PdGeS4 (No. 2) by HSE06+D3(BJ) → volume per atom 18.1 Å3/atom
HfSn2O6 (No. 162), ε_[0001] = +2.4%, uniaxial by N12 → volume per atom 12.0 Å3/atom
cubic copper(I) nitride, ε_[111] = -1.5%, uniaxial by AM05 → volume per atom 13.4 Å3/atom [measured: unstrained Cu3N (Pm-3m): volume 13.87 Å³/atom (diffraction)]
copper aluminum telluride (CuAlTe2) (No. 122), -2.4% (001) biaxial strain by r²SCAN → volume per atom 26.8 Å3/atom
Ta2WB6 (No. 166) by HSE06 → volume per atom 9.0 Å3/atom
Cu3AsTe4 (No. 121) by PET-OMat-S (machine-learned potential) → volume per atom 27.2 Å3/atom
Be2ZnHgS4 (P-42m), +1% biaxial strain in the (001) plane by PBEsol → volume per atom 18.0 Å3/atom
Mo2WMn6Pt3 (C2/m) by MACE-MPA-0 (machine-learned potential) → volume per atom 14.0 Å3/atom
Ta3RuN4 (No. 187) by PBEsol → volume per atom 10.6 Å3/atom
In3Ga2AlN6 (P3m1) by PBEsol → volume per atom 13.2 Å3/atom
alpha-bismuth(III) telluride, external pressure of 3 GPa by rVV10 → volume per atom 33.7 Å3/atom [measured: Bi2Te3 (R-3m) at ambient pressure: volume 33.87 Å³/atom (diffraction)]
Ga3Al2AsSb4 (R3m) by PET-MAD-S 1.6 (machine-learned potential) → volume per atom 28.0 Å3/atom
PtPd3 (No. 187) by PBEsol → volume per atom 14.7 Å3/atom
BePb3STe3 (R3m) by PBEsol → volume per atom 33.0 Å3/atom
In2Al2P3Sb (No. 160) by r2SCAN+SOC → volume per atom 25.2 Å3/atom
CoSi (C2/m) by r²SCAN → volume per atom 11.9 Å3/atom
Ga2AlSb3 (No. 20) by LDA → volume per atom 28.0 Å3/atom
AgInC4P2N2 (No. 35) by r²SCAN → volume per atom 30.4 Å3/atom
Nb3Te (No. 223) by HSE06 → volume per atom 17.9 Å3/atom
Sn3Ge4 (R-3m) by PBEsol → volume per atom 27.8 Å3/atom
InAl3N3As (No. 160) by MACE-MPA-0 (machine-learned potential) → volume per atom 14.4 Å3/atom
Ga5PAsSb3 (No. 44), external pressure of 1 GPa by PET-OMAD-S (machine-learned potential) → volume per atom 25.0 Å3/atom
RbAgTe (P4/nmm) by HSE06 → volume per atom 33.4 Å3/atom
Cs2SnBrCl3I2 (No. 42) by SevenNet-0 (machine-learned potential) → volume per atom 40.7 Å3/atom